{"compound": "trigonal ReSn2S6", "space_group": "No. 164", "method": "PBE", "magnetic moment [μB per atom]": 0.11}
{"compound": "triclinic Li2CuW2O8", "space_group": "No. 2", "system": "uniaxially strained by +3% along [100]", "method": "PBE+U", "magnetic moment [μB per atom]": 0.08}
{"compound": "FeCoNi2", "space_group": "Pmma", "system": "+1.6% biaxial strain in the (001) plane", "method": "r²SCAN", "magnetic moment [μB per atom]": 1.49}
{"compound": "rhombohedral CeC3O6H3", "space_group": "No. 160", "system": "(0001) in-plane biaxial strain of +2%", "method": "PBEsol", "magnetic moment [μB per atom]": 0.08}
{"compound": "cubic Ni2AgCu", "space_group": "No. 225", "method": "WC", "magnetic moment [μB per atom]": 0.07}
{"compound": "ScFeO3", "space_group": "R-3", "method": "WC", "magnetic moment [μB per atom]": 0.00}
{"compound": "cubic Mn3InC", "space_group": "No. 221", "system": "in the Ti3InC lattice", "method": "r²SCAN", "magnetic moment [μB per atom]": 2.16}
{"compound": "trigonal VSnS3Se", "space_group": "No. 156", "system": "uniaxially strained by -3.6% along [1-100]", "method": "PBE+D3(BJ)", "magnetic moment [μB per atom]": 0.18}
{"compound": "rhombohedral MnSbS3", "space_group": "No. 148", "method": "HSE06", "magnetic moment [μB per atom]": 0.00}
{"compound": "orthorhombic MnCoPtNi", "space_group": "No. 47", "method": "PBE", "magnetic moment [μB per atom]": 1.39}
{"compound": "Ag2CoBi", "space_group": "Fm-3m", "system": "on the lattice of Ag2CoSn", "method": "LDA", "magnetic moment [μB per atom]": 0.14}
{"compound": "trigonal Sr2GeVO6", "space_group": "No. 164", "method": "PBEsol", "magnetic moment [μB per atom]": 0.10}
{"compound": "rhombohedral Fe3PO4F3", "space_group": "No. 146", "method": "r²SCAN", "magnetic moment [μB per atom]": 0.00}
{"compound": "trigonal Fe2Co7Ni", "space_group": "No. 156", "method": "r²SCAN", "magnetic moment [μB per atom]": 1.87}
{"compound": "tetragonal Sr2IrNiO6", "space_group": "No. 87", "system": "at a pressure of 4 GPa", "method": "optB88-vdW", "magnetic moment [μB per atom]": 0.48}
{"compound": "Mn2Cu3Ni3", "space_group": "P-4m2", "method": "PBEsol", "magnetic moment [μB per atom]": 1.14}
{"compound": "trigonal HfV2O6", "space_group": "No. 164", "method": "r²SCAN", "magnetic moment [μB per atom]": 0.22}
{"compound": "hexagonal KMnCO3F", "space_group": "No. 187", "method": "r²SCAN", "remark": "not the ground state", "magnetic moment [μB per atom]": 0.71}
{"compound": "Co2PdNi3", "space_group": "P3m1", "method": "LDA", "magnetic moment [μB per atom]": 0.92}
{"compound": "hexagonal BaVSe3", "space_group": "No. 194", "system": "ferromagnetic", "method": "optB88-vdW", "magnetic moment [μB per atom]": 0.17}
{"compound": "Cr2IBr5", "system": "sheet, -1% biaxial strain in its plane", "method": "PBE", "magnetic moment [μB per atom]": 0.75}
{"compound": "hexagonal Na6CrP4", "space_group": "No. 186", "method": "PBE", "magnetic moment [μB per atom]": 0.00}
{"compound": "cubic TaNbMn4", "space_group": "No. 216", "method": "LDA", "remark": "doubtful", "magnetic moment [μB per atom]": 0.00}
{"compound": "orthorhombic FeCoPtNi", "space_group": "No. 47", "system": "(001) in-plane biaxial strain of +0.8%", "method": "PW91", "magnetic moment [μB per atom]": 1.40, "observed": "unstrained FeCoPtNi (alloy, Fm-3m): saturation moment per atom 1.452 μB (50 K, isothermal magnetization)"}